| compound | space group | system | measured | theory | remark | result |
|---|---|---|---|---|---|---|
| Ba2Cd2P2O | I4/mmm | using the Ba2Sr2P2O cell parameters | - | DFT-HSE06 | without LO-TO splitting | ω_max(Γ) 327 cm⁻¹ |
| RbHgAlF6 | P312 | - | - | SOGGA | - | orientationally averaged electronic relative permittivity ε_r,∞ 2.154; directionally averaged long-wavelength refractive index 1.468; extraordinary minus ordinary refractive index -0.102 |
| Sr2Sb2O7 weberite | - | -1.6% biaxial strain parallel to (001) | - | DFT-PBEsol | without LO-TO splitting | ω_max(Γ) 779 cm⁻¹ |
| Sc2SiO5 | Cmc21 | - | - | DFT-PBEsol | - | static k value 12 |
| Ba2ZnIn | Fm-3m | - | - | DFT-r2SCAN | without LO-TO splitting | ω_max(Γ) 94 cm⁻¹ |
| Co2GaGe2 | P-3m1 | - | - | DFT-HSE06 | - | lowest zone-centre optic mode frequency (negative when imaginary) 131.1 cm⁻¹ |
| rock-salt TaC | - | +1.6% biaxial strain parallel to (110) | unstrained TaC (Fm-3m): volume = 11.04 Å³/atom (diffraction) | HSE03+SOC | - | V/N 11 Å3/atom |
| Mg4NiCu | I422 | - | - | DFT-PBEsol | - | V/N 17 Å3/atom |
| BaYCuS3 | Cmcm | - | - | DFT (LDA) | - | theoretical minimum vertical band gap 1.278 eV |
| Sc3SeTe2 | Immm | - | - | DFT (LDA) | - | V/N 22 Å3/atom |
| CuAu-type NbIr | - | - | - | vdW-DF3-opt1 | without LO-TO splitting | ω_max(Γ) 205 cm⁻¹ |
| Ca2Rh6GaSnGe2 | P-6m2 | - | - | rev-vdW-DF2 | - | ΔE_f -0.6 eV per atom |
| Cr2CSn | P63/mmc | - | - | SevenNet-0 (machine-learned potential) | - | K_0 157 GPa |
| MgScNS | P4/mmm | - | - | HISS | - | theoretical band gap 2.2 eV |
| TaMoSi4C6 | P3m1 | - | - | RPA@r2SCAN | - | ΔE_f 0.0 eV per atom |
| Ba2HoSbO6 | Fm-3m | - | - | DFT-PBEsol | not the ground state | V/N 15 Å3/atom |
| MgPb3Ga4O10 | P1 | - | - | DFT-HSE06 | - | theoretical minimum vertical band gap 4.001 eV |
| SrPtSn3 | Fmm2 | - | - | LAK | - | N(E) within ~0.4 eV of E_F 0.306 states/eV per atom |
| Ti3CN2 | I4/mmm | - | - | DFT-PBEsol | - | N(E) within ~0.2 eV of E_F 0.346 states/eV per atom; isotropic shear modulus μ (Hill approximation) 206.8 GPa; Young's modulus (Voigt–Reuss–Hill average) 500.6 GPa; elastic modulus C11 554.9 GPa; elastic modulus C12 191.1 GPa; elastic modulus C13 130.4 GPa |
| RaAuSeF | P4/nmm | - | - | mBJ | - | harmonic average of the effective mass of holes over crystal directions 0.801 m0 |
| Mg4SnGeO8 | P3m1 | - | - | DFT-r2SCAN | without LO-TO splitting | ω_max(Γ) 781 cm⁻¹ |
| ZrAuGa | F-43m | +1.5% uniaxial strain along [001], other dimensions held | - | SevenNet-l3i5 (machine-learned potential) | - | elastic strain energy 2.054 meV atom⁻¹; stress along the uniaxial loading direction (positive for tension) 2.042 GPa |
| MgNb2Si2 | P4/mbm | - | - | DFT-PBEsol | - | N(E) within ~0.2 eV of E_F 0.688 states/eV per atom; isotropic shear modulus μ (Hill approximation) 92.25 GPa; Young's modulus (Voigt–Reuss–Hill average) 230.8 GPa; elastic modulus C11 232.1 GPa; elastic modulus C12 117.2 GPa; elastic modulus C13 104.1 GPa |
| Ba2MgS3 | Immm | - | - | PET-OMAD-S (machine-learned potential) | - | lowest zone-centre optic mode frequency (negative when imaginary) -149.7 cm⁻¹ |
| Hf2NbRh6Zn3 | Immm | - | - | DFT (LDA) | doubtful: it includes the strain energy of another functional's geometry | ΔE_f -0.7 eV per atom |
| Al7As3Sb4 | R3m | - | - | DFT-r2SCAN | - | theoretical density 4.021 g/cm³; mean distance to the closest neighbouring atom 2.549 Å; unit-cell parameter a 4.218 Å; unit-cell edge length c 72.43 Å; avg. NN distance at the Al site (4 neighbors) 2.586 Å |
| AgNCO | Cmcm | under biaxial strain of +2% in the (100) plane, other dimensions fixed | - | HSE06+D3 | doubtful: it relaxed to a cell whose proportions differ from the given one's by over 8% | theoretical minimum vertical band gap 3.674 eV; elastic strain energy 1.464 meV atom⁻¹; direction-averaged in-plane stress σ_ip (positive for tension) 1.034 GPa |
| RbF2 | I4/mmm | +2% uniaxial strain parallel to [100] | - | r2SCAN+D4 | - | N(E) within ~0.2 eV of E_F 1.350 states/eV per atom; mean carrier speed at the Fermi energy 1.295 10⁵ m/s; elastic strain energy 0.563 meV atom⁻¹; stress along the uniaxial loading direction (positive for tension) 0.536 GPa |
| Hg2ZnSe3 | P3m1 | P = 4 GPa | - | Stillinger-Weber (force field) | without LO-TO splitting | ω_max(Γ) 334 cm⁻¹ |
| Ga2InAsSb2 | Imm2 | +1.5% uniaxial strain parallel to [001] | - | DFT-PBEsol | without LO-TO splitting | ω_max(Γ) 225 cm⁻¹ |
| Si2CGe | P3m1 | under biaxial strain of +2.4% in the (0001) plane, other dimensions fixed | - | DFT-PBEsol | - | phonon-limited basal-plane resistivity at 300 K 58.27 uOhm cm; ρ_ph(300 K) along c 156.3 uOhm cm; electron-phonon coupling strength λ 0.723; electron MFP at 300 K 3.939 nm |
| Cs2PbCl2At2 | I4/mmm | P = 3 GPa | - | DFT-PBEsol | without LO-TO splitting | ω_max(Γ) 203 cm⁻¹ |